Crystal	Symmetry	Case	Functional	Result	observed
V₅Mn₄Fe₂(101) surface	I4/mmm	-	DFT-r2SCAN	surface energy 2.44 J/m^2	-
Al₂OSe₂	R-3m	-	rev-vdW-DF2	heat of formation -1.55 eV atom⁻¹	-
Ni3GeTe2	P63/mmc	(0001) surface, no spin	r2SCAN+rVV10	surface energy 0.24 J/m^2	-
TaFeRuAl	F-43m	-	DFT-HSE06	calculated band gap 1.18 eV	-
Nb₂CoOsSn₂(101) surface	I-42d	no spin	DFT-PBEsol	surface energy 1.91 J/m^2	-
CuTi₅TaO₁₃	Cm	-	DFT-HSE06	V/N 13.2 Å^3/atom	-
TiWRe₂	Fm-3m	-	DFT-PBEsol	heat of formation -0.34 eV atom⁻¹	-
CdZn₂S₃	Cc	-	r2SCAN+rVV10	area fraction of the dominant facet family in the Wulff shape 33 %; sphericity of the equilibrium crystal shape 0.90	-
Zn8Be4Sn5Si7N24	P1	(100) surface	DFT-r2SCAN	surface energy 1.95 J/m^2	-
LuZrCo₂Si₂	P2₁/m	-	DFT-PBEsol	net magnetic moment μ 0.00 Bohr magnetons per atom	-
LaNbO4	P2/c	-	r2SCAN+rVV10	calculated band gap 3.87 eV	LaNbO4 (monoclinic fergusonite, C2/c): band gap 4.35 eV (powder, UV-vis diffuse reflectance)
BaSrBiTaO₆	Pc	-	DFT-r2SCAN	heat of formation -2.76 eV atom⁻¹	-
Ca6Ir	R-3	-	DFT-r2SCAN	V/N 38.5 Å^3/atom	-
Hg₂Zn₃Sn₅P₁₀	Fdd2	-	r2SCAN+rVV10	net magnetic moment μ 0.00 Bohr magnetons per atom	-
Sr₁₁O₁₀S	R-3m	-	DFT-r2SCAN	heat of formation -2.89 eV atom⁻¹	-
Mg9PdSi10P20	P1	-	DFT-HSE06	calculated minimum direct band gap 1.80 eV	-
Na₃Zn₂SbO₆	C2/m	-	DFT-HSE06	calculated minimum direct band gap 4.12 eV; bandgap calculated with spin–orbit coupling (SOC) 3.99 eV	-
NiPtPb₃	Pnma	-	DFT-PBEsol	density ρ 13.03 g/cm³; energy above the convex hull of competing phases 71 meV/atom; electronic density of states at the Fermi level N(EF) 0.46 per eV per atom	-
TaMoGeB₂	Pmmn	-	DFT-r2SCAN	V/N 11.6 Å^3/atom	-
PdAuTl₃	P3m1	-	r2SCAN+rVV10	net magnetic moment μ 0.00 Bohr magnetons per atom	-
Ho₃Ga₅(111) surface	Cmcm	-	DFT-r2SCAN	surface energy 1.21 J/m^2	-
ordered RuGe₀.₁₂₅Si₀.₈₇₅	Pm-3m	-	DFT-PBEsol	bulk modulus B0 273 GPa	-
TlCd₃TiTa₃O₁₄	R-3m	-	DD-RSH-CAM with spin-orbit coupling	calculated DD-RSH-CAM direct–fundamental gap difference Eg,dir − Eg 0.26 eV	-
BaHfSeS₂	Pnma	-	the study of doping limits (r2SCAN, against HSE06's band edges)	p-type doping limit above the VBM -0.19 eV; depth of the n-type pinning level below the bottom of the conduction band -0.33 eV	-